{"compound": "Al6AsSb5", "space_group": "P3m1", "method": "DFT-PBEsol", "calculated density [g cm⁻³]": 4.166, "average distance from each atom to its closest neighbor [angstrom]": 2.611, "unit-cell parameter a [angstrom]": 4.300, "c [angstrom]": 21.05, "avg. NN distance at the Al site (4 neighbors) [angstrom]": 2.633}
{"compound": "Li2GaScO4", "space_group": "I-4", "system": "at the lattice parameters of Li2GaAlO4", "method": "hybrid DFT (HSE06)", "remark": "without LO-TO splitting", "ω_max(Γ) [1/cm]": 721}
{"compound": "TaPd6Sn", "space_group": "P4/mmm", "method": "DFT (LDA)", "remark": "doubtful: it includes the strain energy of another functional's geometry", "ΔH_f [eV atom⁻¹]": -0.52}
{"compound": "Pt4Si5Ge3", "space_group": "P-43m", "method": "rMS-RPBEl", "average DOS within approximately ±0.4 eV of the Fermi level [states/eV per atom]": 0.330, "ΔE_mix vs. Fm-3m PtSi2 and Fm-3m PtGe2 [meV per atom]": 24.35}
{"compound": "BeAg2GeO4", "space_group": "I-4", "method": "SevenNet-0 (machine-learned potential)", "elastic tensor component C44 [GPa]": 27.21, "Poisson's ratio from the Hill-averaged bulk and shear moduli": 0.386, "polycrystalline P-wave velocity [km/s]": 4.891, "transverse elastic wave velocity in the polycrystal [km/s]": 2.111, "Debye temperature derived from elastic moduli [K]": 308.4}
{"compound": "orthorhombic zirconium molybdate", "system": "uniaxially strained by -1% along [010]", "method": "hybrid DFT (HSE06)", "computed minimum vertical band gap [eV]": 4.762}
{"compound": "Mg2Zn4SSe2Te3", "space_group": "Pm", "method": "DFT (r2SCAN)", "average electron effective mass [mₑ]": 0.17}
{"compound": "thorium mononitride", "space_group": "Fm-3m", "system": "at the lattice parameters of ScN", "method": "hybrid DFT (HSE06)", "computed band gap E_g [eV]": 0.00}
{"compound": "ThCr2Si2-type LaNi2As2", "system": "(001)-plane biaxial strain: -0.75%", "method": "DFT (r2SCAN)", "unit-cell parameter a [angstrom]": 4.083, "c [angstrom]": 10.41, "calculated density [g cm⁻³]": 7.772, "average distance from each atom to its closest neighbor [angstrom]": 2.525, "smallest first-neighbour distance of nickel [angstrom]": 2.350, "longest Ni–neighbour distance in the first coordination sphere [angstrom]": 2.350, "lab value": "unstrained LaNi2As2 (tetragonal ThCr2Si2-type, I4/mmm): c = 9.93 Å (diffraction)"}
{"compound": "Sc2MnAgC", "space_group": "P4/mmm", "system": "uniaxially strained by +0.5% along [001]", "method": "PBEsol+DMFT", "maximum PM-phase persistent d-shell moment [Bohr magnetons]": 2.587, "largest instantaneous d-shell magnetic moment [Bohr magnetons]": 2.995}
{"compound": "SrZrSO6", "space_group": "P312", "system": "+2.4% [11-20]/[0001] shear strain", "method": "hybrid DFT (HSE06)", "computed minimum vertical band gap [eV]": 3.999}
{"compound": "Ag2AuIn", "space_group": "P4/mmm", "method": "DFT (r2SCAN)", "compression modulus [GPa]": 101}
{"compound": "LiSr2AgAs2", "space_group": "P-6m2", "method": "BEEF-vdW", "computed band gap E_g [eV]": 0.18}
{"compound": "Ru2AlSi", "space_group": "Fm-3m", "system": "+1% uniaxial strain along [110], other dimensions held", "method": "hybrid DFT (HSE06)", "computed band gap E_g [eV]": 0.00}
{"compound": "zinc silicon nitride", "space_group": "R-3m", "method": "DFT-PBEsol", "remark": "doubtful", "phonon thermal conductivity along the c-axis at 300 K [W/m·K]": 5.444}
{"compound": "CdIn2SnAs4", "space_group": "I-42m", "method": "PET-MAD-S 1.6 (machine-learned potential)", "ΔH_f [eV atom⁻¹]": -0.28}